When infinite-layer CaCuO₂ (uniaxial strain ε = +1% along [100]) is calculated with r²SCAN (remark: without LO-TO splitting), the highest zone-center phonon frequency is 613 cm⁻¹. Experiment gives CaCuO2 (infinite-layer, P4/mmm) a highest zone-centre phonon of 573 cm⁻¹ (film, 300 K, infrared reflectivity).

We ran PET-OMAD-S (machine-learned potential) on trigonal Au₂BaMgO₈V₂ (P3̄, no. 147) (with the lattice vectors of BaMgAg₂V₂O₈) (remark: without LO-TO splitting) and found that its highest zone-center phonon frequency is 857 cm⁻¹.

We ran LDA on monoclinic AgIIn₂S₃ (Cm, no. 8) (remark: without LO-TO splitting) and found that its highest zone-center phonon frequency is 325 cm⁻¹.

When orthorhombic Ba₂O₆SnTi (Amm2, no. 38) is calculated with PBEsol (remark: without LO-TO splitting), the highest zone-center phonon frequency is 687 cm⁻¹.

When CsYSe2 (R-3m) is calculated with PET-OMAD-S (machine-learned potential) (remark: without LO-TO splitting), the highest zone-center phonon frequency is 207 cm⁻¹.

When orthorhombic Si₃Sn (Imm2, no. 44) (uniaxial strain ε = -0.8% along [001]) is calculated with GFN1-xTB (tight binding) (remark: without LO-TO splitting), the highest zone-center phonon frequency is 462 cm⁻¹.

We ran PET-OMAD-S (machine-learned potential) on Ti2TaMo3 (Cmmm) (-1% uniaxial strain along [100]) (remark: without LO-TO splitting) and found that its highest zone-center phonon frequency is 270 cm⁻¹.

We ran r²SCAN on tetragonal CoFe₂Ge (P4/mmm, no. 123) (with the lattice vectors of Fe₂SiGe) (remark: doubtful; without LO-TO splitting) and found that its highest zone-center phonon frequency is 343 cm⁻¹.

When rhombohedral Al₂As₃In₃P₂ (R3m, no. 160) (biaxial ε∥ = -1%, (0001) plane) is calculated with PBEsol (remark: without LO-TO splitting), the highest zone-center phonon frequency is 430 cm⁻¹.

When cubic GaMnRh₂ (Fm3̄m, no. 225) (uniaxial strain ε = -1.5% along [001]) is calculated with MACE-MPA-0 (machine-learned potential) (remark: without LO-TO splitting), the highest zone-center phonon frequency is 211 cm⁻¹.

We ran SevenNet-l3i5 (machine-learned potential) on rhombohedral HfLa₂MgO₆ (R3̄, no. 148) (remark: without LO-TO splitting) and found that its highest zone-center phonon frequency is 684 cm⁻¹.

We ran LDA on BiAsTe2S (P2/m) (remark: without LO-TO splitting) and found that its highest zone-center phonon frequency is 238 cm⁻¹.